Computed values

formula & space group & system & functional & remark & result & observed \\
\hline
As2In5P3 & No. 8 & - & PET-MAD-S 1.6 (machine-learned potential) & - & E_f -0.4 eV per atom & - \\
Ga3Se2Te & - & freestanding sheet & DFT-PBE & - & mixing energy relative to isostructural GaTe and GaSe sheets 8.094 meV/atom & - \\
intermetallic TaMo5 & No. 123 & - & PET-OMAD-S (machine-learned potential) & - & atomic volume 16 A^3/atom & - \\
GeSi4 & No. 166 & - & DFT-PBE & - & cell parameter a 3.905 Å; cell length c 47.79 Å & - \\
AlGaSb2 & P-4m2 & - & PBE+D3 & - & GH 31.06 GPa; Young's modulus (Voigt–Reuss–Hill average) 77.83 GPa; ΔH_mix relative to GaSb (F-43m) and AlSb (F-43m) 3.701 meV/atom; Poisson's ratio (Hill) 0.253; isotropic aggregate VP 4.452 km s⁻¹; aggregate shear-wave velocity VS 2.560 km s⁻¹ & - \\
RuO2 & Pa-3 & (110) surface, 6.8 Å film & DFT-PBEsol & - & E_surf 1.9 J m-2 & - \\
tin silicide SnSi3 & No. 1 & aluminum replacing silicon (site 9 of 9), 1 in 18 & DFT-r2SCAN & doubtful: it includes the strain energy of another functional's geometry & substitution energy E_sub 0.3 eV & - \\
Bi2BrClO4Sr2 & No. 38 & - & HSE06+D3(BJ) & doubtful: it includes the strain energy of another functional's geometry & ΔH_mix relative to SrBiO2Br (Cmcm) and SrBiO2Cl (Cmcm) 2.431 meV/atom & - \\
CsFLaN & No. 160 & (11-20)-oriented surface, 7.7 Å film & PBE0@PBE & - & EA 0.8 eV & - \\
intermetallic MoRu & No. 187 & (11-20)-oriented surface, 8.2 Å film & DFT-PBEsol & - & electronic DOS in a window of about ±0.2 eV centered on the Fermi energy 1.021 states/eV per atom & - \\
AsNb6P5 & No. 44 & (010)-oriented surface, 15.1 Å film & PET-OMAD-S (machine-learned potential) & - & E_surf 2.9 J m-2 & - \\
BrFe2P & No. 99 & freestanding sheet, 1 layer & PBE+D3(BJ) & - & magnetization M 1.2 μ_B/atom & - \\
pyrite-type PtSb2 & Pa-3 & (001) surface, 12.9 Å film & DFT-r2SCAN & - & EA 4.6 eV & - \\
AlAs2In4P3 & No. 160 & zinc replacing indium (site 4 of 4), 6.25% Zn & DFT-r2SCAN & - & calculated largest energy gap near the Fermi level 0.884 eV; calculated HOMO-LUMO gap 0.000 eV & - \\
K2Sb2HfS6 & P-3 & - & DFT-PBEsol & - & atomic volume 26 A^3/atom & - \\
F2LuSe2Y & No. 166 & (11-20)-oriented surface, 8.1 Å film & DFT-HSE06 & - & calculated Eg 3.2 eV & - \\
In4Al3GaS3Se5 & Pm & - & PET-OMAD-S+D3(BJ) (machine-learned potential) & - & E_f -0.6 eV per atom & - \\
intermetallic RhCo & No. 166 & (10-10)-oriented surface, 6.1 Å film & DFT-PBE & - & electronic DOS in a window of about ±0.2 eV centered on the Fermi energy 1.581 states/eV per atom; electron spin polarization in an energy window around EF -32.59 %; largest single-site spin moment (m_max) 2.020 μB & - \\
niobium palladium silicide NbPdSi & No. 62 & (001)-oriented surface, 11.2 Å film & PET-OMAD-S (machine-learned potential) & - & E_surf 2.3 J m-2 & - \\
intermetallic Pd2Au3 & No. 12 & (100)-oriented surface, 12.1 Å film & LDA (VWN) & - & calculated Eg 0.0 eV & - \\
WMo & Cmmm & (010) surface, 13.5 Å film & MACE-MPA-0 (machine-learned potential) & - & E_surf 3.0 J m-2 & - \\
Ni2AsSb & P-6m2 & neutral Ni vacancy, 32-atom cell & DFT-PBE & - & average outward relaxation of the first-neighbor shell around the defect -0.039 Å; largest displacement of a host atom 0.196 Å & - \\
Mo4S3Se3Te2 & No. 6 & neutral tellurium vacancy (site 2 of 2), 24-atom cell & rSCAN & - & calculated HOMO-LUMO gap 0.055 eV & - \\
Ge4Mo3Si4W & No. 99 & neutral tungsten on the molybdenum site (next to 5 Ge and 5 Si), 24-atom cell, from the pure elements & DFT-PBE & - & formation energy 0.6 eV & - \\
tin sulfide SnS & - & freestanding sheet & DFT-HSE06 & - & EA 2.8 eV & - \\
MnZn & Pm-3m & (110) surface, 4.2 Å film & DFT-PBEsol & - & average nearest-neighbor distance ⟨dNN⟩ 2.598 Å; film thickness t from the outermost nuclear positions 2.661 Å; min. internuclear distance 2.598 Å & - \\
intermetallic CuAl & No. 166 & - & DFT-r2SCAN & - & E_f -0.1 eV per atom & CuAl (C2/m): formation enthalpy = -9.8 kcal/mol (298 K) \\
aluminum indium nitride Al2InN3 & No. 36 & neutral aluminum on the indium site, 48-atom cell, from the pure elements & DFT-PBE & - & formation energy -2.5 eV & - \\
Janus SSeSn & - & - & PBE0@PBE & - & calculated Eg 2.1 eV & SSeSn (alloy, P-3m1): band gap = 1.59 eV (nanostructure, diffuse reflectance) \\
manganese bismuth arsenide Mn2BiAs & No. 187 & (11-20)-oriented surface, 7.6 Å film & MACE-MPA-0 (machine-learned potential) & - & E_surf 0.8 J m-2 & - \\
intermetallic MnFe & No. 123 & (110)-oriented surface, 8.6 Å film & BLYP & doubtful & work function Φ 4.5 eV & - \\
Mg4SeTe3 & No. 8 & neutral selenium vacancy, 32-atom cell & DFT-PBE & - & average outward relaxation of the first-neighbor shell around the defect -0.082 Å; largest displacement of a host atom 0.892 Å & - \\